DFT results

## ZnGeN2 (space group R3m)
PET-MAD-S 1.6 (machine-learned potential) results
remark: without LO-TO splitting
ω_max(Γ): 801 1/cm
experiment: ZnGeN2 (Pna21): highest zone-centre phonon = 785.9 cm⁻¹ (single crystal, polarized micro-Raman)

## LiGaCl4 (space group C2/m), ultrathin sheet, 2-layer slab
HSE06@PBE results
theoretical minimum vertical band gap: 4.645 eV

## Cu2InAlO4 (space group Pnnm)
MACE-MPA-0+D3(BJ) (machine-learned potential) results
shear modulus (VRH average): 51.95 GPa
isotropic Young's modulus in the Voigt–Reuss–Hill (VRH) scheme: 139.7 GPa
ν_VRH: 0.344
longitudinal wave speed cL in a polycrystal: 6.155 km s⁻¹
polycrystalline shear wave velocity: 3.001 km s⁻¹
ΘD (elastic): 438.7 K

## CdZnS2(11-20) surface (space group P3m1), 7.9 Å thick layer
HSE06@PBE results
ionization potential: 6.87 eV

## ZnCdNi4O8 (space group F-43m)
HSE06 results
magnetic moment per atom: 0.29 μB per atom

## rock-salt RbCl (space group Fm-3m)
GGA-PBEsol results
mean electronic dielectric constant ε∞: 2.393
directionally averaged long-wavelength refractive index: 1.547
ne − no: 0.000
experiment: electronic permittivity = 2.19 (NaCl structure, square of refractive index), refractive index = 1.465 (at 10000 nm)

## MoFeGa (space group I4mm)
GGA-PBEsol results
remark: doubtful
volume per atom: 12.9 Å3/atom

## Ni2In3 (space group P-3m1), V_In⁰ defect (6-fold site), Ni-rich limit, 30-atom supercell
PET-OMat-S (machine-learned potential) results
ΔEf: 1.42 eV

## GeSi3O8 (space group P-4), B_Si defect (site 2 of 2), site fraction 1/6
GGA-PBEsol results
remark: doubtful: it includes the strain energy of another functional's geometry
substitution energy: 3.23 eV

## ScInN2 (space group P2/m), V_In⁰ defect (site 2 of 2), 24 atoms/cell
GGA-PBE results
theoretical widest gap in the density of states around EF: 1.657 eV
theoretical E_gap (HOMO-LUMO): 0.000 eV

## ScNbS2Se2 (space group C2/m), ultrathin sheet, 2-layer slab
vdW-DF-C09 results
density of electronic states g(E) within roughly 0.2 eV on either side of the Fermi level: 0.176 states/eV per atom

## Bi3SbSeTe5(010) surface (space group Cm), 8.6 Å thick layer
optB88-vdW results
conduction band minimum below the vacuum level: 4.26 eV

## Al2PSb (space group P-4m2), Sn_Sb defect, site fraction 1/8
GGA-PBEsol results
remark: doubtful
net spin magnetization integrated over the cell: 0.000 μ_B
maximum site-projected spin moment: 0.000 μ_B

## Y2CH2(11-20) surface (space group P-3m1), 3.6 Å thick layer
GGA-PBE results
theoretical energy gap: 0.87 eV

## fcc Cd(111) surface, 22.7 Å thick layer
GGA-PBE results
work function φ: 3.90 eV
experiment: Cd (A3, P63/mmc): work function = 4.1 eV

## Al2PAs (space group R3m), Mg_Al defect (next to 3 As and 1 P), +0.5% equibiaxial strain in (0001) ∥ cubic {111}, replacing 1 in every 14
PBE+D3 results
substitution energy: 0.89 eV

## In2SeS (space group P63mc), sheet, 2 layers
r²SCAN+D3(BJ) results
remark: doubtful
conduction band minimum below the vacuum level: 4.71 eV

## YAlN2 (space group P4/mmm)
GGA-PBE results
lattice parameter a: 3.267 Å
c-axis length: 4.589 Å
theoretical density: 4.878 g/cm³
average nearest-neighbor distance ⟨dNN⟩: 2.295 Å
mean separation ⟨d⟩ between aluminum and its 6 closest neighbors: 2.305 Å

## FeB-type YNi
GGA-PBE results
heat of formation: -0.45 eV/atom

## PdFe3(110) surface (space group Fm-3m), 4.1 Å thick layer
GGA-PBEsol results
density of electronic states g(E) within roughly 0.2 eV on either side of the Fermi level: 0.987 states/eV per atom
DOS spin polarization near EF: -63.50 %
maximum site-projected spin moment: 2.930 μ_B

## TaMo3S8 (space group P-6m2)
GFN1-xTB (tight binding) results
remark: doubtful: it relaxed to a cell whose proportions differ from the given one's by over 8%
density of electronic states g(E) within roughly 0.4 eV on either side of the Fermi level: 0.228 states/eV per atom
shear modulus (VRH average): 23.73 GPa
isotropic Young's modulus in the Voigt–Reuss–Hill (VRH) scheme: 62.33 GPa
C11: 149.8 GPa
C12: 46.37 GPa
C13: 12.63 GPa

## In2PAs (space group R3m), V_P⁰ defect, 28-atom host supercell, chemical potentials taken from the elemental phases
SevenNet-0 (machine-learned potential) results
ΔEf: 1.60 eV

## InGaSeTe (space group R3m), ultrathin sheet, 1 monolayer
PBE+D3(BJ) results
remark: doubtful
conduction band minimum below the vacuum level: 4.17 eV

## Fe4Mn2CoPt (space group P4/mmm)
GGA-PBE results
density of electronic states g(E) within roughly 0.4 eV on either side of the Fermi level: 1.136 states/eV per atom
DOS spin polarization near EF: 5.71 %
maximum site-projected spin moment: 2.576 μ_B
energy of mixing ΔE_mix (reference states: Fe4Co3Pt and Fe4Mn3Pt, both in space group P4/mmm): 13.22 meV per atom

## InAlP2(11-20) surface (space group P3m1), 8.0 Å thick layer
GGA-PBEsol results
theoretical minimum vertical band gap: 1.852 eV
experiment: Al0.5In0.5P (alloy, F-43m): smallest direct gap = 2.61 eV (film, 6e+17 carriers per cm³, p-type cladding layer in laser structure, photoreflectance)

## TiGeO4(001) surface (space group I4_1/a), 10.2 Å thick layer
HSE06 results
theoretical minimum vertical band gap: 4.411 eV

## w-BN (space group P63mc), (10-10) surface, 13.2 Å film
HSE06@PBE results
theoretical energy gap: 5.31 eV
experiment: bulk BN (phase not stated): band gap = 6.4 eV (300 K, indirect)

## Ti8C5 (space group R-3m), V_Ti⁰ defect (3-fold site), C-rich limit, 26-atom supercell
LDA results
remark: doubtful: it includes the strain energy of another functional's geometry
ΔEf: 3.67 eV

## Mo2S3Te (space group P3m1), As_Te defect, site fraction 1/4
PBE0 results
theoretical widest gap in the density of states around EF: 0.529 eV
theoretical E_gap (HOMO-LUMO): 0.000 eV

## In2ClBr (space group Amm2), ultrathin sheet, 2-layer slab
vdW-DF-cx results
mh* (harmonic average over directions): 0.250 mₑ

## MgAl2S2Se2 (space group R-3m), Cu substituting for Mg, under -2.4% of biaxial strain in the (0001) plane (on the ordered crystal's own axes), 1 in 4
PBE+D3 results
remark: doubtful
net spin magnetization integrated over the cell: 1 μ_B
maximum site-projected spin moment: 0.366 μ_B

## cubic GaN(110) surface, 9.6 Å thick layer
HSE06@PBE results
remark: doubtful: the step to a band edge, which was taken from another method's bands, may not hold here
ionization potential: 6.65 eV
experiment: GaN (P63mc): ionisation energy = 7.5 eV (p-type; sum of electron affinity and band gap)